First-principles data

| formula | symmetry | case | measured | functional | remark | formation energy [eV/atom] |
|---|---|---|---|---|---|---|
| Y2Nb2SiO9 | C2/m, monoclinic | - | - | DFT (r2SCAN) | doubtful: it includes the strain energy of another functional's geometry | -3.24 |
| intermetallic CoPt3 | P4/nmm, tetragonal | - | - | DFT (r2SCAN) | doubtful: it includes the strain energy of another functional's geometry | -0.03 |
| intermetallic BaCdPt | P4/nmm, tetragonal | - | - | PET-MAD-S 1.6 (machine-learned potential) | - | -0.67 |
| tantalum niobium rhenium sulfide (TaNb2ReS8) | P-6m2, hexagonal | - | - | HSE06+D3(BJ) | doubtful: it includes the strain energy of another functional's geometry | -1.03 |
| Ga5AlP2Sb4 | C2 | - | - | DFT (r2SCAN) | - | -0.31 |
| titanium nickel silicide (Ti2Ni3Si4) | P-3m1, trigonal | - | - | hybrid DFT (HSE06) | doubtful: it includes the strain energy of another functional's geometry | -0.40 |
| ordered Sn0.25Si0.75 | P-4m2, tetragonal | - | - | SevenNet-0 (machine-learned potential) | - | 0.11 |
| scandium zinc tin nitride (Sc2ZnSnN4) | Pm, monoclinic | - | - | RPA@r2SCAN | doubtful: it includes the strain energy of another functional's geometry | -0.88 |
| Ti4Ir2Si3Ge | Amm2, orthorhombic | - | - | DFT (r2SCAN) | - | -0.90 |
| CaSi2O5 | Cmcm, orthorhombic | - | CaSi2O5 (P-1): formation enthalpy = -2483 kJ/mol (by high-temperature oxide melt calorimetry) | DFT-PBEsol | - | -2.82 |
| Re4S2Se5Te | P3m1 | - | - | DFT (LDA) | - | -0.11 |
| cobalt nickel arsenide (CoNiAs) | F-43m, cubic | - | - | rSCAN | doubtful: it includes the strain energy of another functional's geometry | -0.10 |
| Cd2Ge2PBi2As | P1 | P1 order with 50% unlike pairs | - | SevenNet-l3i5 (machine-learned potential) | - | 0.05 |
| Ca2Co3NiSi4 | C222 | - | - | DFT-PBEsol | - | -0.68 |
| Cu2AlBSe4 | Ama2, orthorhombic | - | - | DFT-PBEsol | - | -0.31 |
| intermetallic TiTaNb2W4 | C2/m, monoclinic | - | - | rMS-RPBEl | doubtful: it includes the strain energy of another functional's geometry | -0.03 |